rVV10 run on C12H4I4O2S4 (space group P-1), at p = 3 GPa (remark: without LO-TO splitting) finished: highest-frequency Γ mode without LO–TO splitting = 3167 cm⁻¹
rVV10 run on C24H12 (space group P21/c), at 2 GPa (remark: doubtful: the cell may not be fully relaxed; without LO-TO splitting) finished: highest-frequency Γ mode without LO–TO splitting = 3167 cm⁻¹
GGA-PBEsol run on InAlS3 (space group R3c) (remark: without LO-TO splitting) finished: highest-frequency Γ mode without LO–TO splitting = 366 cm⁻¹
GGA-PBEsol run on TlCuCdS2 (space group P2/c) (remark: without LO-TO splitting) finished: highest-frequency Γ mode without LO–TO splitting = 408 cm⁻¹
SevenNet-0 (machine-learned potential) run on Ba4CoCuSi6 (space group Fmm2) (remark: without LO-TO splitting) finished: highest-frequency Γ mode without LO–TO splitting = 323 cm⁻¹
rVV10 run on HfWSe4 (space group P2/m) (remark: without LO-TO splitting) finished: highest-frequency Γ mode without LO–TO splitting = 234 cm⁻¹
PET-OMat-S (machine-learned potential) run on Li3BiSe4 (space group I-42m) (remark: without LO-TO splitting) finished: highest-frequency Γ mode without LO–TO splitting = 338 cm⁻¹
r2SCAN+D3(BJ) run on C28H18N2O2 (space group P2_1/c), at p = 3 GPa (remark: without LO-TO splitting) finished: highest-frequency Γ mode without LO–TO splitting = 3523 cm⁻¹ [lab value: C28H18N2O2 (P21/c) at ambient pressure: highest zone-centre phonon = 3376 cm⁻¹ (powder, infrared absorption in KBr)]
DFT-LDA run on CS2 (space group P4_2/mnm), at p = 0.5 GPa (remark: without LO-TO splitting) finished: highest-frequency Γ mode without LO–TO splitting = 1526 cm⁻¹ [lab value: CS2 (Cmce) at ambient pressure: highest zone-centre phonon = 1530 cm⁻¹ (ATR infrared)]
PET-OMat-S (machine-learned potential) run on RbNaCu2H4 (space group F-43m) (remark: without LO-TO splitting) finished: highest-frequency Γ mode without LO–TO splitting = 1815 cm⁻¹
HSE06+D3(BJ) run on C10H4N2S2 (space group P-1) (remark: without LO-TO splitting) finished: highest-frequency Γ mode without LO–TO splitting = 3240 cm⁻¹
PET-MAD-S 1.6 (machine-learned potential) run on IrInS4 (space group P2/m) (remark: without LO-TO splitting) finished: highest-frequency Γ mode without LO–TO splitting = 416 cm⁻¹
GGA-PBEsol run on Cs2ThI6 (space group Fm-3m) (remark: without LO-TO splitting) finished: highest-frequency Γ mode without LO–TO splitting = 151 cm⁻¹
HSE run on LaCu4Sn2 (space group I4/mcm) (remark: without LO-TO splitting) finished: highest-frequency Γ mode without LO–TO splitting = 219 cm⁻¹
r²SCAN run on Y2Co5As2 (space group P4/mmm) (remark: doubtful; without LO-TO splitting) finished: highest-frequency Γ mode without LO–TO splitting = 320 cm⁻¹
PET-OMat-S (machine-learned potential) run on Ir3Ni (space group P4/mmm) (remark: without LO-TO splitting) finished: highest-frequency Γ mode without LO–TO splitting = 243 cm⁻¹
MACE-MPA-0 (machine-learned potential) run on V4NbCN4 (space group R3m) (remark: without LO-TO splitting) finished: highest-frequency Γ mode without LO–TO splitting = 539 cm⁻¹
GGA-PBEsol run on Au8Zn2Al (space group C2/m) (remark: without LO-TO splitting) finished: highest-frequency Γ mode without LO–TO splitting = 240 cm⁻¹
SevenNet-0 (machine-learned potential) run on RbLiCuSe2 (space group I-4m2) (remark: without LO-TO splitting) finished: highest-frequency Γ mode without LO–TO splitting = 343 cm⁻¹
MACE-MPA-0 (machine-learned potential) run on Hf2Pt3Cu3 (space group Pmmm) (remark: without LO-TO splitting) finished: highest-frequency Γ mode without LO–TO splitting = 175 cm⁻¹
vdW-DF3-opt1 run on ZnMoO4 (space group I4_1/a) (remark: without LO-TO splitting) finished: highest-frequency Γ mode without LO–TO splitting = 842 cm⁻¹ [lab value: ZnMoO4 (P2/c): highest zone-centre phonon = 878 cm⁻¹ (powder, FT-Raman)]
HSE run on BaCaP (space group P4/nmm) (remark: without LO-TO splitting) finished: highest-frequency Γ mode without LO–TO splitting = 242 cm⁻¹
MACE-MPA-0 (machine-learned potential) run on Hf4VCN4 (space group I4mm) (remark: without LO-TO splitting) finished: highest-frequency Γ mode without LO–TO splitting = 558 cm⁻¹
PET-OMat-S (machine-learned potential) run on AuNiAl2 (space group P3m1) (remark: without LO-TO splitting) finished: highest-frequency Γ mode without LO–TO splitting = 367 cm⁻¹
PET-OMat-S+D3(BJ) (machine-learned potential) run on C10H20MgO12 (space group P-1), at p = 1.5 GPa (remark: without LO-TO splitting) finished: highest-frequency Γ mode without LO–TO splitting = 3515 cm⁻¹
rVV10 run on C6Cl4O2 (space group P21/c), at 4.5 GPa (remark: without LO-TO splitting) finished: highest-frequency Γ mode without LO–TO splitting = 1635 cm⁻¹ [lab value: C6Cl4O2 (P21/c) at ambient pressure: highest zone-centre phonon = 1690 cm⁻¹ (powder, FTIR absorption)]
SevenNet-0 (machine-learned potential) run on FeCuNi5 (space group Imm2) (remark: without LO-TO splitting) finished: highest-frequency Γ mode without LO–TO splitting = 270 cm⁻¹
GGA-PBEsol run on Ca2AsH (space group P4/nmm) (remark: without LO-TO splitting) finished: highest-frequency Γ mode without LO–TO splitting = 1072 cm⁻¹
GGA-PBEsol run on SrV10O15 (space group Cmce), under uniaxial strain of +1% in the [010] direction (remark: without LO-TO splitting) finished: highest-frequency Γ mode without LO–TO splitting = 727 cm⁻¹
SevenNet-l3i5 (machine-learned potential) run on NbZrTi2O8 (space group P422) (remark: without LO-TO splitting) finished: highest-frequency Γ mode without LO–TO splitting = 658 cm⁻¹
MACE-MPA-0+D3(BJ) (machine-learned potential) run on Cs4BiPO5 (space group Cm) (remark: without LO-TO splitting) finished: highest-frequency Γ mode without LO–TO splitting = 838 cm⁻¹
EAM (force field) run on WPdNi6 (space group P4/mmm) (remark: without LO-TO splitting) finished: highest-frequency Γ mode without LO–TO splitting = 295 cm⁻¹